Computed values

[r²SCAN+U] CaMn7O12 in Im-3, #204: dν/dP of the highest-wavenumber mode = 4.7 cm-1/GPa, Grüneisen parameter γi of the highest-wavenumber mode = 1.57, lowest Grüneisen parameter among modes from 50 cm-1 upward = -0.1, elastic bulk modulus = 199 GPa; vs experimental value: CaMn7O12 (rhombohedral quadruple perovskite, R-3): bulk modulus 190 GPa (single crystal, 300 K, high-pressure single-crystal XRD)